{"compound": "monoclinic Ag2CO3", "system": "at p = 5 GPa", "method": "CAM-B3LYP", "volume [Å³/atom]": 12.1, "observed": "Ag2CO3 (P21/m) at ambient pressure: volume 12.57 Å³/atom (diffraction)"}
{"compound": "Ir-Pd-Au-Zn compound Ir4PdAuZn6", "space_group": "#139", "system": "+1% uniaxial deformation along [001]", "method": "HSE", "volume [Å³/atom]": 14.0}
{"compound": "Zr-Mg compound Zr3Mg", "space_group": "#47", "method": "r²SCAN", "volume [Å³/atom]": 22.8}
{"compound": "ordered Ti0.5Hf0.5Zn2", "space_group": "#216", "method": "MACE-MPA-0 (machine-learned potential)", "volume [Å³/atom]": 15.7}
{"compound": "MgV2O6", "space_group": "Amm2", "method": "HSE", "volume [Å³/atom]": 14.8, "observed": "MgV2O6 (C2/m): volume 11.28 Å³/atom (diffraction)"}
{"compound": "ordered Ge0.5Si0.5C", "space_group": "#187", "method": "r²SCAN+rVV10", "volume [Å³/atom]": 15.0}
{"compound": "CaCuCN", "space_group": "#129", "method": "vdW-DF3-opt2", "volume [Å³/atom]": 11.5}
{"compound": "CsNbO3 (cesium niobium oxide)", "space_group": "#99", "method": "r²SCAN", "volume [Å³/atom]": 18.1, "observed": "CsNbO3 (P21/c): volume 18.67 Å³/atom (diffraction)"}
{"compound": "MgLuPdAg", "space_group": "F-43m", "method": "GGA-PBEsol", "volume [Å³/atom]": 18.7}
{"compound": "FeSi2 (iron silicide)", "space_group": "#140", "method": "r²SCAN", "remark": "not the ground state", "volume [Å³/atom]": 12.2, "observed": "FeSi2 (P4/mmm): volume 12.47 Å³/atom (diffraction)"}
{"compound": "Mo-Rh compound MoRh2", "space_group": "#63", "method": "r²SCAN", "volume [Å³/atom]": 14.2}
{"compound": "ordered GaP0.25As0.25Sb0.5", "space_group": "#25", "system": "-0.75% uniaxial deformation along [010]", "method": "r²SCAN", "volume [Å³/atom]": 24.9}
{"compound": "LuRh3B2 (lutetium rhodium boride)", "space_group": "#191", "method": "HSE", "volume [Å³/atom]": 12.7}
{"compound": "In3Ga5Sb8", "space_group": "I-4m2", "method": "LDA", "volume [Å³/atom]": 30.0}
{"compound": "Cu2Al3", "space_group": "P-3m1", "method": "PBEsol+D3(BJ)", "volume [Å³/atom]": 14.0}
{"compound": "ZnMoN2 (zinc molybdenum nitride)", "space_group": "#194", "system": "-0.5% (0001) biaxial strain", "method": "r²SCAN", "volume [Å³/atom]": 9.7}